With HSE06@PBE, we obtain for BaCdPF (P4/nmm) (+3% biaxial strain in the (001) plane) a theoretical band gap of 1.60 eV.
Calculations on PbCdCl$_4$ (lead cadmium chloride) (No. 123) with optB88-vdW yield a theoretical band gap of 1.96 eV.
With SCAN, we obtain for ordered Zr$_{0.75}$Ti$_{0.25}$O$_2$ (No. 25) a theoretical band gap of 3.02 eV.
Calculations on the Li-Ag-Sn compound LiAg$_2$Sn (No. 131) with LDA yield a theoretical band gap of 0.00 eV.
Calculations on InSc2BN4 (Cm) (+1.5% biaxial strain in the (010) plane) with GW (G₀W₀@PBE) yield a theoretical band gap of 1.33 eV.
Calculations on GeSi3O8 (C2/m) (+0.5% biaxial strain in the (100) plane) with HSE06@PBE yield a theoretical band gap of 5.81 eV.
With GFN1-xTB (tight binding), we obtain for SnSi3C2Ge2 (P3m1) a theoretical band gap of 0.00 eV.
Calculations on ordered Ga$_{0.5}$Al$_{0.5}$Bi (No. 156) (on the lattice of GaAlSb2) with PBEsol yield a theoretical band gap of 0.00 eV.
Calculations on ordered Ga$_{0.75}$Al$_{0.25}$As (No. 38) (at 8 GPa) with HSE03 yield a theoretical band gap of 1.73 eV. In experiments on Ga0.75Al0.25As (alloy, F-43m), the band gap is 1.81 eV (film, 300 K, direct, reflectivity).
With PBE0, we obtain for Al2NP (P3m1) a theoretical band gap of 0.86 eV.
Calculations on AuAg2Sn3 (Fmm2) (-3% uniaxial strain along [100]) with PBE yield a theoretical band gap of 0.00 eV.
With PBE, we obtain for CsKCl2 (R-3m) (+1% biaxial strain in the (0001) plane) a theoretical band gap of 4.84 eV.
Calculations on Ge$_2$SbGaTe$_5$ (No. 156) (-1% biaxial strain in the (0001) plane) with vdW-DF-cx yield a theoretical band gap of 0.00 eV.
Calculations on TlNaCl2 (P4/mmm) with GW (G₀W₀@PBE) yield a theoretical band gap of 4.51 eV.
With rev-vdW-DF2, we obtain for NbWS$_4$ (niobium tungsten sulfide) (No. 8) (+3.6% shear strain between [001] and [010]) a theoretical band gap of 0.00 eV.
With PBE, we obtain for the Ru-Pt-Ni-Al compound Ru$_2$PtNiAl$_4$ (No. 6) a theoretical band gap of 0.00 eV.
With HSE06@PBE, we obtain for BaLiB$_3$S$_6$ (No. 9) (+2% biaxial strain in the (001) plane) a theoretical band gap of 3.91 eV.
Calculations on LiF (lithium fluoride) (No. 139) with r2SCAN+D3(BJ) yield a theoretical band gap of 8.22 eV. In the lab, LiF (Fm-3m) shows a band gap of 13.6 eV (direct, at zone centre).
With mBJ, we obtain for 15R-ZnS a theoretical band gap of 3.84 eV. When ZnS (sphalerite, F-43m) is measured, the band gap is 3.6 eV.
Calculations on CrNbO$_4$ (chromium niobium oxide) (No. 65) (+1.5% uniaxial strain along [010]) with r2SCAN (remark: doubtful: so small a gap may close between the k-points) yield a theoretical band gap of 0.04 eV. Measurements on unstrained CrNbO4 (alloy, P42/mnm) find a band gap of 2.39 eV (UV-vis diffuse reflectance).
Calculations on Hf2NbMoSi4 (Pmmm) with revPBE yield a theoretical band gap of 0.00 eV.
With HSE06@PBE, we obtain for ZnGeN$_2$ (No. 14) a theoretical band gap of 3.01 eV. In the lab, ZnGeN2 (Pna21) shows a band gap of 3.42 eV (powder).
Calculations on NiMnP (nickel manganese phosphide) (No. 189) with PBEsol yield a theoretical band gap of 0.00 eV.
With PBEsol, we obtain for a two-dimensional structure of HfSn$_3$S$_8$ (hafnium tin sulfide) a theoretical band gap of 0.88 eV.